Simulation summary

Q: What does PET-OMat-S (machine-learned potential) give for InTe (Fm-3m) (at 1 GPa)?
A: The volume is 30.5 Å³/atom.
Measurements on InTe (Fm-3m) at ambient pressure find a volume of 29.22 Å³/atom (diffraction).

Q: What does vdW-DF-C09 give for In3GaSbBi3 (Pmm2)?
A: The volume is 28.7 Å³/atom.

Task: estimate the PET-OMat-S (machine-learned potential) result for CuPd5P2As2 (Fmm2) (+2.4% (010) biaxial strain).
Answer: volume 18.3 Å³/atom

Task: estimate the SevenNet-0 (machine-learned potential) result for Sr2TiBiO6 (P4/mmm).
Answer: volume 14.5 Å³/atom

Q: What does r²SCAN give for β′-ZnAg (Pm-3m)?
A: The volume is 15.5 Å³/atom.
Experiment gives ZnAg (Pm-3m) a volume of 15.72 Å³/atom (diffraction).

Q: What does PBEsol+D3 give for HgZn4Se4Te (Imm2)?
A: The volume is 24.5 Å³/atom.

Q: What does MACE-MPA-0 (machine-learned potential) give for tetragonal K2SnBr6 (P4/mnc) (+2% strain applied along the [100] axis)?
A: The volume is 36.6 Å³/atom.

Task: estimate the LDA result for Sr2MoCrO6 (P4/mmm) (remark: not the ground state).
Answer: volume 11.4 Å³/atom

Q: What does PBE give for InB4AsSb4 (R3m)?
A: The volume is 20.9 Å³/atom.

Task: estimate the LDA result for TaSn2S6 (P-3m1).
Answer: volume 20.2 Å³/atom

Q: What does MEAM (force field) give for CoNi (Fd-3m)?
A: The volume is 11.0 Å³/atom.

Task: estimate the r2SCAN+rVV10 result for AgGaO2 (P4/mmm).
Answer: volume 12.6 Å³/atom
Measurements on AgGaO2 (Pna21) find a volume of 13.59 Å³/atom (293 K, diffraction).

Task: estimate the SevenNet-l3i5 (machine-learned potential) result for CaAu2ZrSn2 (R3m).
Answer: volume 24.6 Å³/atom

Task: estimate the optB86b-vdW result for NbGe (Fm-3m).
Answer: volume 18.2 Å³/atom

Q: What does SevenNet-l3i5 (machine-learned potential) give for LuTaO4 (P-4m2) (under 5 GPa pressure)?
A: The volume is 10.8 Å³/atom.
In experiments on LuTaO4 (P2/c) at ambient pressure, the volume is 11.92 Å³/atom (diffraction).

Task: estimate the PBE+D3(BJ) result for LiAlSe2 (R-3m).
Answer: volume 18.0 Å³/atom